Simulation summary

Crystal  Symmetry  System  Functional  Average volume per atom [A^3/atom]  experiment
HgZrO3  C2/m  -  r2SCAN+D4  16.1  -
CsCl-type ScPt  -  -  r²SCAN  17.7  volume 17.48 Å³/atom (diffraction)
CdBr2Cl4  P2/m  -  PBE  33.1  -
NaBiS2  Fd-3m  -  r²SCAN  23.8  -
SrTa2N4  Cmcm  -  r²SCAN  12.5  -
TiReMn  P-3m1  -  r²SCAN  13.6  -
α-BaZn2P2  -  -  HSE06  21.4  BaZn2P2 (I4/mmm): volume 21.37 Å³/atom (diffraction)
GaSb2O6  P42/mnm  -  r²SCAN  11.7  -
CaHfO3  Cmcm  -  PBE  12.8  -
Ti3N2H  C2/m  -  r²SCAN  9.4  -
Tc3Al  P63/mmc  -  PBEsol  14.1  -
Au2Cd2In  P-3m1  no spin  r²SCAN  21.5  -
YPt2B2C  I4/mmm  -  PBE  13.0  -
Pr3CBr5  P-1  -  r2SCAN+rVV10  30.9  -
SrBi  P63/mmc  -  r²SCAN  39.8  -
ScHf3C4  Pm-3m  -  r²SCAN  12.5  -